Calculated properties

crystal	space group	system	method	average volume per atom [A^3/atom]	lab value
Mg6ZnS7	I-4m2	-	MACE-MPA-0 (machine-learned potential)	22.8	-
WMoSe4	Pmma	-	MACE-MPA-0+D3(BJ) (machine-learned potential)	20.6	-
zinc-blende aluminium antimonide	-	-	r²SCAN	29.5	volume = 28.86 Å³/atom (diffraction)
KGeAsF2	P-6m2	at 1.5 GPa	GGA-PBE	20.6	-
ordered Si0.5Sn0.5	Pm-3m	-	GGA-PBE	21.3	-
FeYAsS	P4/nmm	-	GGA-PBE	19.8	-
cubic barium difluoride	-	-	PET-MAD-S 1.6 (machine-learned potential)	19.8	volume = 19.86 Å³/atom (diffraction)
delta′-niobium(III) nitride	P63/mmc	+1.6% biaxial strain in the (0001) plane	GGA-PBEsol	10.7	unstrained NbN (P63/mmc): volume = 10.55 Å³/atom (diffraction)
SrFe2HfO6	P4/mmm	-	MACE-MPA-0 (machine-learned potential)	11.5	-
Hf3SnO8	Pmm2	-	SevenNet-l3i5 (machine-learned potential)	11.5	-
ZrPt3Si4	Pm	-1.5% biaxial strain in the (001) plane	GGA-PBEsol	15.8	-
sodium iodide	Fm-3m	-	PBE+D3(BJ)	32.2	volume = 33.90 Å³/atom (diffraction)